Calculated properties

orthorhombic CsCu2TaSe4 (Ama2)
functional: the study of doping limits (r2SCAN+rVV10, against HSE06's band edges)
n-type doping limit below the conduction band minimum: 0.84 eV
E_pin(p-type) − E_VBM: -0.33 eV
min(n-type doping limit below CBM, p-type doping limit above VBM): -0.33 eV

Ba3CaZn2 (P4mm)
functional: r2SCAN+rVV10
elongation of the crystal's equilibrium form: 1
Wulff shape flatness: 1.396
proportion of the equilibrium particle surface occupied by the dominant facet type: 31 %
weighted surface energy γ̄ (Wulff shape): 0.47 J/m²
nanoparticle formation energy (size 5 nm): 0.024 eV per atom
Wadell sphericity of the Wulff polyhedron: 0.90

chalcopyrite CuInSe2
functional: r2SCAN+rVV10
atomic volume: 24.2 Å3/atom
expt.: volume 24.29 Å³/atom (diffraction)

tetragonal ZrAu2 (I4/mmm)
functional: r2SCAN+rVV10
A({001})/A_total from the Wulff construction: 4 %

tetragonal CaMg4Sn2 (P42/mnm)
functional: r2SCAN
theoretical VBM–CBM gap: 0.00 eV

Zn2GeSiP4 (I-4), Hg on Zn's site
functional: the study of a defect (r2SCAN, against HSE06's band edges)
ΔEf of the defect at midgap under optimal growth conditions for its formation: 0.17 eV
formation energy of the defect on its preferred site (Fermi level at midgap, most favourable chemical potentials): 0.17 eV

monoclinic Ba2SrWO6 (C2/m)
functional: r2SCAN+rVV10
crystallographic density Dx: 6.81 g/cm³
energy relative to the most stable decomposition products: -34 meV/atom
cohesive energy: 6.25 eV per atom

monoclinic HfZr5N6 (C2/m)
functional: r2SCAN
modulus of elasticity in shear: 160 GPa
Young's modulus (Y): 400 GPa

cubic Tb32BePo31 (Pm-3m)
functional: r2SCAN+rVV10
formation energy: -1.15 eV per atom

orthorhombic Rh2SnSb (Pmc21)
functional: r2SCAN
bulk modulus: 145 GPa

Cd5Te4Se (P3m1)
functional: r2SCAN+rVV10
magnetic moment per atom: 0.00 μB per atom

rhombohedral CaYAlO4 (R3m), (11-20) surface
functional: r2SCAN
surface energy γ: 0.72 J/m²

cubic Li3Ir (Fm-3m)
functional: r2SCAN
formation energy: 0.07 eV per atom

monoclinic Cd24Be7SnO32 (Cm)
functional: HSE06
magnetic moment per atom: 0.00 μB per atom

rhombohedral Y7Sc24MoO48 (R-3)
functional: r2SCAN
crystallographic density Dx: 4.25 g/cm³
energy relative to the most stable decomposition products: 41 meV/atom
cohesive energy: 7.11 eV per atom

Bi2Te3-type In2Te3 (R-3m)
functional: r2SCAN+rVV10
sliding energy barrier: 4.61 meV/Å^2
energy barrier for interlayer sliding at the more resistant gap if two exist: 4.61 meV/Å^2